{"formula": "zircon-type O4PSc", "case": "temperature: 300", "xc": "Boltzmann equation in the hybrid HSE06", "average κL at 300 K (HSE06, BTE) [W m-1 K-1]": 15.17, "lattice contribution to the thermal conductivity at 300 K, minimized over direction (Boltzmann equation, HSE06 hybrid functional) [W m-1 K-1]": 12.88, "lattice thermal conductivity anisotropy ratio κ_max/κ_min at 300 K (BTE, HSE06)": 1.53, "average phonon linewidth-to-frequency ratio at 300 K from the Boltzmann transport equation with HSE06 [%]": 1.11, "HSE06 BTE fraction of phonon thermal conductivity arising from intermode tunneling at 300 K [%]": 4.07}
{"formula": "orthorhombic ZnGeN2", "sg": "Pna21", "case": "temperature: 300", "xc": "Boltzmann equation in the hybrid HSE06", "average κL at 300 K (HSE06, BTE) [W m-1 K-1]": 64.00, "lattice contribution to the thermal conductivity at 300 K, minimized over direction (Boltzmann equation, HSE06 hybrid functional) [W m-1 K-1]": 60.47, "lattice thermal conductivity anisotropy ratio κ_max/κ_min at 300 K (BTE, HSE06)": 1.12, "average phonon linewidth-to-frequency ratio at 300 K from the Boltzmann transport equation with HSE06 [%]": 0.71, "HSE06 BTE fraction of phonon thermal conductivity arising from intermode tunneling at 300 K [%]": 0.34}
{"formula": "spinel CuIn5S8", "case": "temperature: 300", "xc": "Boltzmann equation in the hybrid HSE06", "average κL at 300 K (HSE06, BTE) [W m-1 K-1]": 2.81, "lattice contribution to the thermal conductivity at 300 K, minimized over direction (Boltzmann equation, HSE06 hybrid functional) [W m-1 K-1]": 2.81, "lattice thermal conductivity anisotropy ratio κ_max/κ_min at 300 K (BTE, HSE06)": 1.00, "mode-averaged phonon linewidth normalized by frequency at 300 K with the HSE06 hybrid functional [%]": 3.0, "HSE06 BTE fraction of phonon thermal conductivity arising from intermode tunneling at 300 K [%]": 9.81}
{"formula": "R-Nb2O5", "sg": "C2/m, No. 12", "case": "temperature: 300", "xc": "Boltzmann equation in the hybrid HSE06", "average κL at 300 K (HSE06, BTE) [W m-1 K-1]": 10.23, "lattice contribution to the thermal conductivity at 300 K, minimized over direction (Boltzmann equation, HSE06 hybrid functional) [W m-1 K-1]": 8.05, "lattice thermal conductivity anisotropy ratio κ_max/κ_min at 300 K (BTE, HSE06)": 1.49, "average phonon linewidth-to-frequency ratio at 300 K from the Boltzmann transport equation with HSE06 [%]": 2.30, "HSE06 BTE fraction of phonon thermal conductivity arising from intermode tunneling at 300 K [%]": 3.00, "experiment": "Nb2O5 (amorphous): thermal conductivity 1.1 W/(m K) (film, 298 K, after heating to 500 C, picosecond thermoreflectance)"}
{"formula": "rutile GeO2", "case": "temperature: 300", "xc": "Boltzmann equation in the hybrid HSE06", "average κL at 300 K (HSE06, BTE) [W m-1 K-1]": 46.47, "lattice contribution to the thermal conductivity at 300 K, minimized over direction (Boltzmann equation, HSE06 hybrid functional) [W m-1 K-1]": 38.28, "lattice thermal conductivity anisotropy ratio κ_max/κ_min at 300 K (BTE, HSE06)": 1.64, "average phonon linewidth-to-frequency ratio at 300 K from the Boltzmann transport equation with HSE06 [%]": 0.89, "HSE06 BTE fraction of phonon thermal conductivity arising from intermode tunneling at 300 K [%]": 0.55, "experiment": "GeO2 (P42/mnm): thermal conductivity 52.9 W/(m K) (film, 1100 nm, along c, 300 K, time-domain thermoreflectance)"}
{"formula": "barium gallium tin oxide BaGa2SnO6", "sg": "C2/m, No. 12", "case": "temperature: 300", "xc": "Boltzmann equation in the hybrid HSE06", "average κL at 300 K (HSE06, BTE) [W m-1 K-1]": 5.92, "smallest eigenvalue of the HSE06 κl tensor at 300 K [W m-1 K-1]": 4.07, "κL,max/κL,min (HSE06, 300 K)": 1.9, "mode-averaged phonon linewidth normalized by frequency at 300 K with the HSE06 hybrid functional [%]": 2.4, "HSE06 BTE fraction of phonon thermal conductivity arising from intermode tunneling at 300 K [%]": 5.12}
{"formula": "bunsenite (NiO)", "case": "temperature: 300", "xc": "Boltzmann equation in the hybrid HSE06", "remark": "without scattering by spins", "average κL at 300 K (HSE06, BTE) [W m-1 K-1]": 39.50, "lattice contribution to the thermal conductivity at 300 K, minimized over direction (Boltzmann equation, HSE06 hybrid functional) [W m-1 K-1]": 39.50, "lattice thermal conductivity anisotropy ratio κ_max/κ_min at 300 K (BTE, HSE06)": 1.00, "experiment": "thermal conductivity 30 W/(m K) (300 K)"}
{"formula": "Sr2Pr2As3Br", "sg": "R-3m", "case": "temperature: 300", "xc": "Boltzmann equation in the hybrid HSE06", "average κL at 300 K (HSE06, BTE) [W m-1 K-1]": 2.44, "lattice contribution to the thermal conductivity at 300 K, minimized over direction (Boltzmann equation, HSE06 hybrid functional) [W m-1 K-1]": 1.16, "lattice thermal conductivity anisotropy ratio κ_max/κ_min at 300 K (BTE, HSE06)": 2.66, "average phonon linewidth-to-frequency ratio at 300 K from the Boltzmann transport equation with HSE06 [%]": 1.40, "HSE06 BTE fraction of phonon thermal conductivity arising from intermode tunneling at 300 K [%]": 4.52}
{"formula": "half-Heusler CoHfSb", "sg": "F-43m, No. 216", "case": "temperature: 300", "xc": "Boltzmann equation in the hybrid HSE06", "average κL at 300 K (HSE06, BTE) [W m-1 K-1]": 23.39, "lattice contribution to the thermal conductivity at 300 K, minimized over direction (Boltzmann equation, HSE06 hybrid functional) [W m-1 K-1]": 23.39, "lattice thermal conductivity anisotropy ratio κ_max/κ_min at 300 K (BTE, HSE06)": 1.00, "average phonon linewidth-to-frequency ratio at 300 K from the Boltzmann transport equation with HSE06 [%]": 0.45, "HSE06 BTE fraction of phonon thermal conductivity arising from intermode tunneling at 300 K [%]": 0.29, "experiment": "thermal conductivity 15 W/(m K) (half-Heusler, 323 K, undoped)"}
{"formula": "magnesium beryllium sulfide MgBeS2", "sg": "Pna2_1, No. 33", "case": "temperature: 300", "xc": "Boltzmann equation in the hybrid HSE06", "average κL at 300 K (HSE06, BTE) [W m-1 K-1]": 19.16, "smallest eigenvalue of the HSE06 κl tensor at 300 K [W m-1 K-1]": 18.1, "lattice thermal conductivity anisotropy ratio κ_max/κ_min at 300 K (BTE, HSE06)": 1.16, "average phonon linewidth-to-frequency ratio at 300 K from the Boltzmann transport equation with HSE06 [%]": 0.65, "HSE06 BTE fraction of phonon thermal conductivity arising from intermode tunneling at 300 K [%]": 1.10}
{"formula": "aluminum tantalum oxide AlTaO4", "sg": "I4_1md, No. 109", "case": "temperature: 300", "xc": "Boltzmann equation in the hybrid HSE06", "average κL at 300 K (HSE06, BTE) [W m-1 K-1]": 10.85, "smallest eigenvalue of the HSE06 κl tensor at 300 K [W m-1 K-1]": 10.6, "lattice thermal conductivity anisotropy ratio κ_max/κ_min at 300 K (BTE, HSE06)": 1.03, "average phonon linewidth-to-frequency ratio at 300 K from the Boltzmann transport equation with HSE06 [%]": 1.93, "HSE06 BTE fraction of phonon thermal conductivity arising from intermode tunneling at 300 K [%]": 4.50, "experiment": "AlTaO4 (C2/m): thermal conductivity 3.9 W/(m K) (polycrystal, 94.5% dense, 298 K, laser flash with DSC heat capacity)"}
{"formula": "B2Be2O5", "sg": "Imm2, No. 44", "case": "temperature: 300", "xc": "Boltzmann equation in the hybrid HSE06", "average κL at 300 K (HSE06, BTE) [W m-1 K-1]": 89.54, "lattice contribution to the thermal conductivity at 300 K, minimized over direction (Boltzmann equation, HSE06 hybrid functional) [W m-1 K-1]": 50.39, "lattice thermal conductivity anisotropy ratio κ_max/κ_min at 300 K (BTE, HSE06)": 3.16, "average phonon linewidth-to-frequency ratio at 300 K from the Boltzmann transport equation with HSE06 [%]": 0.45, "HSE06 BTE fraction of phonon thermal conductivity arising from intermode tunneling at 300 K [%]": 0.39}
{"formula": "NaCuO2", "sg": "C2/m", "case": "temperature: 300", "xc": "Boltzmann equation in the hybrid HSE06", "average κL at 300 K (HSE06, BTE) [W m-1 K-1]": 16.95, "lattice contribution to the thermal conductivity at 300 K, minimized over direction (Boltzmann equation, HSE06 hybrid functional) [W m-1 K-1]": 3.78, "lattice thermal conductivity anisotropy ratio κ_max/κ_min at 300 K (BTE, HSE06)": 10.27, "average phonon linewidth-to-frequency ratio at 300 K from the Boltzmann transport equation with HSE06 [%]": 2.20, "HSE06 BTE fraction of phonon thermal conductivity arising from intermode tunneling at 300 K [%]": 2.00}
{"formula": "gallium aluminum antimonide GaAlSb2", "sg": "I-42d, No. 122", "case": "temperature: 300", "xc": "Boltzmann equation in the hybrid HSE06", "average κL at 300 K (HSE06, BTE) [W m-1 K-1]": 45.30, "lattice contribution to the thermal conductivity at 300 K, minimized over direction (Boltzmann equation, HSE06 hybrid functional) [W m-1 K-1]": 43.28, "lattice thermal conductivity anisotropy ratio κ_max/κ_min at 300 K (BTE, HSE06)": 1.07, "average phonon linewidth-to-frequency ratio at 300 K from the Boltzmann transport equation with HSE06 [%]": 0.41, "HSE06 BTE fraction of phonon thermal conductivity arising from intermode tunneling at 300 K [%]": 0.36}
{"formula": "Sr2Al2TiGeO6(BO3)2", "sg": "P-3", "case": "temperature: 300", "xc": "Boltzmann equation in the hybrid HSE06", "average κL at 300 K (HSE06, BTE) [W m-1 K-1]": 6.00, "smallest eigenvalue of the HSE06 κl tensor at 300 K [W m-1 K-1]": 2.75, "κL,max/κL,min (HSE06, 300 K)": 2.8, "mode-averaged phonon linewidth normalized by frequency at 300 K with the HSE06 hybrid functional [%]": 1.7, "HSE06 BTE fraction of phonon thermal conductivity arising from intermode tunneling at 300 K [%]": 7.93}
{"formula": "rubidium platinum sulfide Rb4Pt3S5", "sg": "Fmmm, No. 69", "case": "temperature: 300", "xc": "Boltzmann equation in the hybrid HSE06", "average κL at 300 K (HSE06, BTE) [W m-1 K-1]": 0.91, "lattice contribution to the thermal conductivity at 300 K, minimized over direction (Boltzmann equation, HSE06 hybrid functional) [W m-1 K-1]": 0.43, "lattice thermal conductivity anisotropy ratio κ_max/κ_min at 300 K (BTE, HSE06)": 3.69, "average phonon linewidth-to-frequency ratio at 300 K from the Boltzmann transport equation with HSE06 [%]": 3.47, "HSE06 BTE fraction of phonon thermal conductivity arising from intermode tunneling at 300 K [%]": 27.43}
{"formula": "orthorhombic BaSi2", "sg": "Pnma", "case": "temperature: 300", "xc": "Boltzmann equation in the hybrid HSE06", "average κL at 300 K (HSE06, BTE) [W m-1 K-1]": 1.32, "lattice contribution to the thermal conductivity at 300 K, minimized over direction (Boltzmann equation, HSE06 hybrid functional) [W m-1 K-1]": 1.15, "lattice thermal conductivity anisotropy ratio κ_max/κ_min at 300 K (BTE, HSE06)": 1.29, "average phonon linewidth-to-frequency ratio at 300 K from the Boltzmann transport equation with HSE06 [%]": 2.52, "HSE06 BTE fraction of phonon thermal conductivity arising from intermode tunneling at 300 K [%]": 7.51, "experiment": "thermal conductivity 1.55 W/(m K) (293 K, approximate)"}
{"formula": "wurtzite GaN", "case": "temperature: 300", "xc": "Boltzmann equation in the hybrid HSE06", "average κL at 300 K (HSE06, BTE) [W m-1 K-1]": 235.80, "lattice contribution to the thermal conductivity at 300 K, minimized over direction (Boltzmann equation, HSE06 hybrid functional) [W m-1 K-1]": 232.57, "lattice thermal conductivity anisotropy ratio κ_max/κ_min at 300 K (BTE, HSE06)": 1.02, "average phonon linewidth-to-frequency ratio at 300 K from the Boltzmann transport equation with HSE06 [%]": 0.20, "HSE06 BTE fraction of phonon thermal conductivity arising from intermode tunneling at 300 K [%]": 0.00, "experiment": "thermal conductivity 200 W/(m K) (approximate)"}
{"formula": "sodium nickel oxide Na2NiO2", "sg": "Immm, No. 71", "case": "temperature: 300", "xc": "Boltzmann equation in the hybrid HSE06", "average κL at 300 K (HSE06, BTE) [W m-1 K-1]": 21.31, "smallest eigenvalue of the HSE06 κl tensor at 300 K [W m-1 K-1]": 9.37, "κL,max/κL,min (HSE06, 300 K)": 4.8, "mode-averaged phonon linewidth normalized by frequency at 300 K with the HSE06 hybrid functional [%]": 1.6, "HSE06 BTE fraction of phonon thermal conductivity arising from intermode tunneling at 300 K [%]": 1.23}
{"formula": "calcium iron nitride CaFeN", "sg": "P4/mmm, No. 123", "case": "temperature: 300", "xc": "Boltzmann equation in the hybrid HSE06", "remark": "without scattering by electrons or spins, k-mesh untested; metallic, and in good metals electrons carry most of the heat; the lattice part leaves out scattering by electrons, so may be too high", "average κL at 300 K (HSE06, BTE) [W m-1 K-1]": 32.74, "lattice contribution to the thermal conductivity at 300 K, minimized over direction (Boltzmann equation, HSE06 hybrid functional) [W m-1 K-1]": 16.22, "lattice thermal conductivity anisotropy ratio κ_max/κ_min at 300 K (BTE, HSE06)": 4.06}
{"formula": "GaO4Sb", "sg": "Cmmm, No. 65", "case": "temperature: 300", "xc": "Boltzmann equation in the hybrid HSE06", "average κL at 300 K (HSE06, BTE) [W m-1 K-1]": 33.28, "smallest eigenvalue of the HSE06 κl tensor at 300 K [W m-1 K-1]": 17.9, "lattice thermal conductivity anisotropy ratio κ_max/κ_min at 300 K (BTE, HSE06)": 2.50, "average phonon linewidth-to-frequency ratio at 300 K from the Boltzmann transport equation with HSE06 [%]": 0.94, "HSE06 BTE fraction of phonon thermal conductivity arising from intermode tunneling at 300 K [%]": 0.78}
{"formula": "Cr2S3", "sg": "R-3c", "case": "temperature: 300", "xc": "Boltzmann equation in the hybrid HSE06", "remark": "without scattering by spins", "average κL at 300 K (HSE06, BTE) [W m-1 K-1]": 27.90, "lattice contribution to the thermal conductivity at 300 K, minimized over direction (Boltzmann equation, HSE06 hybrid functional) [W m-1 K-1]": 25.26, "lattice thermal conductivity anisotropy ratio κ_max/κ_min at 300 K (BTE, HSE06)": 1.31, "experiment": "Cr2S3 (phase not stated): thermal conductivity 2.43 W/(m K)"}
{"formula": "lanthanum bismuth oxide LaBiO4", "sg": "C2/c, No. 15", "case": "temperature: 300", "xc": "Boltzmann equation in the hybrid HSE06", "average κL at 300 K (HSE06, BTE) [W m-1 K-1]": 2.46, "lattice contribution to the thermal conductivity at 300 K, minimized over direction (Boltzmann equation, HSE06 hybrid functional) [W m-1 K-1]": 2.11, "lattice thermal conductivity anisotropy ratio κ_max/κ_min at 300 K (BTE, HSE06)": 1.36, "average phonon linewidth-to-frequency ratio at 300 K from the Boltzmann transport equation with HSE06 [%]": 3.93, "HSE06 BTE fraction of phonon thermal conductivity arising from intermode tunneling at 300 K [%]": 14.83}
{"formula": "Cr2Ge2Ni2O9", "sg": "P-3c1, No. 165", "case": "temperature: 300", "xc": "Boltzmann equation in the hybrid HSE06", "remark": "without scattering by spins", "average κL at 300 K (HSE06, BTE) [W m-1 K-1]": 21.61, "lattice contribution to the thermal conductivity at 300 K, minimized over direction (Boltzmann equation, HSE06 hybrid functional) [W m-1 K-1]": 20.82, "lattice thermal conductivity anisotropy ratio κ_max/κ_min at 300 K (BTE, HSE06)": 1.11}
{"formula": "Al4BeMgMn2Mo3O16", "sg": "P3m1, No. 156", "case": "temperature: 300", "xc": "Boltzmann equation in the hybrid HSE06", "remark": "without scattering by spins", "average κL at 300 K (HSE06, BTE) [W m-1 K-1]": 12.40, "lattice contribution to the thermal conductivity at 300 K, minimized over direction (Boltzmann equation, HSE06 hybrid functional) [W m-1 K-1]": 8.76, "lattice thermal conductivity anisotropy ratio κ_max/κ_min at 300 K (BTE, HSE06)": 1.62}
{"formula": "Al2GaKP4Sn", "sg": "P6_3mc, No. 186", "case": "temperature: 300", "xc": "Boltzmann equation in the hybrid HSE06", "average κL at 300 K (HSE06, BTE) [W m-1 K-1]": 11.09, "lattice contribution to the thermal conductivity at 300 K, minimized over direction (Boltzmann equation, HSE06 hybrid functional) [W m-1 K-1]": 1.81, "lattice thermal conductivity anisotropy ratio κ_max/κ_min at 300 K (BTE, HSE06)": 8.70, "average phonon linewidth-to-frequency ratio at 300 K from the Boltzmann transport equation with HSE06 [%]": 0.63, "HSE06 BTE fraction of phonon thermal conductivity arising from intermode tunneling at 300 K [%]": 0.73}
{"formula": "technetium iridium silicide TcIrSi3", "sg": "Pbcn, No. 60", "case": "temperature: 300", "xc": "Boltzmann equation in the hybrid HSE06", "average κL at 300 K (HSE06, BTE) [W m-1 K-1]": 2.59, "average phonon linewidth-to-frequency ratio at 300 K from the Boltzmann transport equation with HSE06 [%]": 2.30, "HSE06 BTE fraction of phonon thermal conductivity arising from intermode tunneling at 300 K [%]": 19.00}
{"formula": "zinc beryllium oxide ZnBe5O6", "sg": "P31m, No. 157", "case": "temperature: 300", "xc": "Boltzmann equation in the hybrid HSE06", "average κL at 300 K (HSE06, BTE) [W m-1 K-1]": 44.04, "lattice contribution to the thermal conductivity at 300 K, minimized over direction (Boltzmann equation, HSE06 hybrid functional) [W m-1 K-1]": 42.56, "lattice thermal conductivity anisotropy ratio κ_max/κ_min at 300 K (BTE, HSE06)": 1.10, "average phonon linewidth-to-frequency ratio at 300 K from the Boltzmann transport equation with HSE06 [%]": 0.49, "HSE06 BTE fraction of phonon thermal conductivity arising from intermode tunneling at 300 K [%]": 1.43}
{"formula": "magnesium scandium oxide MgSc2O4", "sg": "Fd-3m, No. 227", "case": "temperature: 300", "xc": "Boltzmann equation in the hybrid HSE06", "average κL at 300 K (HSE06, BTE) [W m-1 K-1]": 23.15, "lattice contribution to the thermal conductivity at 300 K, minimized over direction (Boltzmann equation, HSE06 hybrid functional) [W m-1 K-1]": 23.15, "lattice thermal conductivity anisotropy ratio κ_max/κ_min at 300 K (BTE, HSE06)": 1.00, "average phonon linewidth-to-frequency ratio at 300 K from the Boltzmann transport equation with HSE06 [%]": 1.10, "HSE06 BTE fraction of phonon thermal conductivity arising from intermode tunneling at 300 K [%]": 2.95}
{"formula": "AlC3NSi3", "sg": "P3m1, No. 156", "case": "temperature: 300, grain: 20", "xc": "Boltzmann equation in the hybrid HSE06", "average κL at 300 K (HSE06, BTE) [W m-1 K-1]": 285.54, "lattice contribution to the thermal conductivity at 300 K, minimized over direction (Boltzmann equation, HSE06 hybrid functional) [W m-1 K-1]": 205.59, "lattice thermal conductivity anisotropy ratio κ_max/κ_min at 300 K (BTE, HSE06)": 1.58, "average phonon linewidth-to-frequency ratio at 300 K from the Boltzmann transport equation with HSE06 [%]": 0.15, "HSE06 BTE fraction of phonon thermal conductivity arising from intermode tunneling at 300 K [%]": 0.03, "average lattice thermal conductivity at 300 K for a grain size of 20 nm (HSE06) [W m-1 K-1]": 28.4}
{"formula": "beryllium cobalt sulfide Be3CoS4", "sg": "I-42m, No. 121", "case": "temperature: 300", "xc": "Boltzmann equation in the hybrid HSE06", "remark": "without scattering by spins", "average κL at 300 K (HSE06, BTE) [W m-1 K-1]": 46.45, "lattice contribution to the thermal conductivity at 300 K, minimized over direction (Boltzmann equation, HSE06 hybrid functional) [W m-1 K-1]": 42.99, "lattice thermal conductivity anisotropy ratio κ_max/κ_min at 300 K (BTE, HSE06)": 1.12}
{"formula": "potassium gallium tin phosphide KGa5SnP6", "sg": "R3m, No. 160", "case": "temperature: 300", "xc": "Boltzmann equation in the hybrid HSE06", "average κL at 300 K (HSE06, BTE) [W m-1 K-1]": 13.17, "smallest eigenvalue of the HSE06 κl tensor at 300 K [W m-1 K-1]": 2.82, "κL,max/κL,min (HSE06, 300 K)": 6.5, "mode-averaged phonon linewidth normalized by frequency at 300 K with the HSE06 hybrid functional [%]": 0.6, "HSE06 BTE fraction of phonon thermal conductivity arising from intermode tunneling at 300 K [%]": 0.71}